DFT results

Crystal & Space group & System & Theory & Remark & Atomic volume [A^3/atom] & measured \\
\hline
Zr3N2 & R-3m & at 4.5 GPa & rMS-RPBEl & - & 14.3 & - \\
WSi2 & Fddd & - & hybrid DFT (HSE06) & - & 13.3 & WSi2 (I4/mmm): volume = 13.48 Å³/atom (diffraction) \\
Li₂MgCd & No. 225 & - & DFT-LDA & - & 16.8 & - \\
kesterite Cu2ZnSnSe4 & I-4 & +0.5% biaxial strain in the (100) plane & DFT (PBEsol) & - & 22.7 & unstrained Cu2ZnSnSe4 (I-42m): volume = 22.93 Å³/atom (diffraction) \\
Sc₂Pb & No. 194 & - & hybrid DFT (HSE06) & - & 23.4 & - \\
ScRuCo₂C & No. 123 & (001) biaxial strain, ε = +1% & hybrid DFT (HSE06) & doubtful & 12.3 & - \\
Sr₂MnO₃ & No. 71 & - & optPBE-vdW & - & 15.1 & - \\
3C-silicon carbide & No. 216 & - & LAK & - & 10.4 & volume = 10.35 Å³/atom (diffraction) \\
LaAuSn & P63mc & -1% biaxial strain in the (0001) plane & vdW-DF & - & 27.9 & - \\
SrLaAgSe3 & Cmcm & - & HSE12+SOC & - & 27.8 & - \\
lithium thioantimonate (Li₃SbS₄) & No. 215 & - & MACE-MPA-0 (machine-learned potential) & - & 22.4 & - \\
Ag₂MgI₄ & No. 111 & - & GFN1-xTB (tight binding) & - & 37.0 & - \\
Cu₂SiO₄ & No. 122 & (001) biaxial strain, ε = -0.8% & HSE03 & - & 11.3 & - \\
CsBaSb & P4/nmm & - & hybrid DFT (HSE06) & - & 53.4 & - \\
3R-tungsten disulfide & - & - & HSE06+D3 & - & 18.0 & volume = 17.74 Å³/atom (diffraction) \\
La2ZnHgHf2As6 & Pm & - & hybrid DFT (HSE06) & - & 23.3 & - \\
CuAl₆Ge₂ & No. 189 & - & DFT-LDA & - & 15.9 & - \\
InPS₂Se₂ & No. 1 & - & hybrid DFT (HSE06) & - & 27.3 & - \\
delafossite copper gallium oxide & - & - & DFT (PBEsol) & - & 10.9 & volume = 11.32 Å³/atom (diffraction) \\
SrZnCdF6 & P312 & +1% biaxial strain in the (0001) plane & DFT (PBEsol) & - & 15.3 & - \\
ZrNbIn & No. 107 & - & r²SCAN+SOC & - & 20.8 & - \\
InAlPSb & P21/m & - & hybrid DFT (HSE06) & - & 22.7 & - \\
Hf₃Mg₂ & No. 166 & - & MACE-MPA-0 (machine-learned potential) & - & 21.6 & - \\
Cd₂HgSe₂Te & No. 156 & - & DFT (PBEsol) & - & 30.4 & - \\
K₂InCoO₄ & No. 8 & - & hybrid DFT (HSE06) & - & 19.1 & - \\
CuPtCd4 & P4/mmm & - & HISS & - & 21.3 & - \\
germanium dioxide (GeO₂) & No. 33 & - & DFT (PBEsol) & - & 15.6 & GeO2 (P42/mnm): volume = 9.26 Å³/atom (diffraction) \\
Ag4SrP2 & R-3m & - & DFT (PBEsol) & - & 19.0 & - \\
NaMgAs & No. 129 & - & DFT (PBEsol) & - & 22.7 & volume = 23.18 Å³/atom (diffraction) \\
chalcopyrite CuBSe₂ & - & (001) biaxial strain, ε = +1.5% & DFT (r2SCAN) & - & 17.1 & - \\
Mg₄ZnS₃Se₂ & No. 160 & (0001) biaxial strain, ε = +0.5% & DFT (PBEsol) & - & 23.4 & - \\
InGa2AlO6 & R-3 & at 2.5 GPa & DFT (PBEsol) & - & 10.4 & - \\